Calculated properties

DFT (LDA) run on SnZrBa2O6 in P4/mmm, no. 123, substitutional In on the Ba site, dopant: In, 12.5% finished: lattice constant a = 5.823 Å, lattice constant c = 4.144 Å, mean distance from the doped site to its 12 nearest neighbours = 2.897 Å, change in volume per atom = -0.185 %
vdW-DF-cx run on MoWVTiS8 in Pmm2, no. 25 (remark: doubtful: it includes the strain energy of another functional's geometry) finished: formation energy = -1.08 eV/atom
DFT-PBE run on Ag2ClBr in R-3m, Zn substituting for Ag, under -1.5% of biaxial strain in the (0001) plane ({111} on the underlying cubic axes), 25% Zn (remark: doubtful) finished: net spin moment of the cell = 0.213 μB, largest spin moment on one atom = 0.078 μB
DFT-PBE run on Zn3Cd2MgO6 in Cm, no. 8 finished: lattice constant a = 12.30 Å, lattice constant b = 3.388 Å, lattice constant c = 8.148 Å, density = 5.458 g/cm³, mean distance to the nearest neighbour = 2.031 Å, β of the conventional cell = 104.2 °
vdW-DF2 run on SnSb2Te4 in R-3m, no. 166, two-dimensional crystal, layer count 1 (remark: doubtful: it includes the strain energy of another functional's geometry) finished: formation energy = -0.09 eV/atom
DFT-PBE run on CuAuSn, (001) film, about 13 Å thick, with In for the outermost Sn finished: mean distance to the nearest neighbour = 2.751 Å, height between the outermost atoms = 10.52 Å, distance from a replaced site to the nearest atom of the rest of the film = 2.898 Å
DFT-PBEsol run on MoFeSi2 in P21, no. 4, (001) slab, slab thickness = 4.7 Å finished: work function = 4.00 eV
DFT-PBEsol run on anatase-type SnO2, (110) slab, slab thickness = 5.7 Å finished: surface energy = 1.30 J/m2
DFT (LDA) run on NiPtSi2 in Pmn21, no. 31, (100) slab, slab thickness = 5.2 Å finished: surface energy = 1.95 J/m2
r2SCAN+D3(BJ) run on SrN2 in I4/mmm, no. 139, neutral N vacancy, simulation box of 24 atoms finished: density of states within about 0.4 eV of the Fermi level = 0.521 states/eV per atom
DFT-r2SCAN run on MoCaO4 in I41/a, no. 88 finished: calculated smallest direct gap = 3.805 eV; vs experiment: band gap = 4.5 eV (tetragonal scheelite, single crystal, optical absorption)
DFT-PBE run on AgCu7PbN3 in Cm, far pair (remark: doubtful: it includes the strain energy of another functional's geometry) finished: interaction energy of the pair (negative for attraction) = -0.569 eV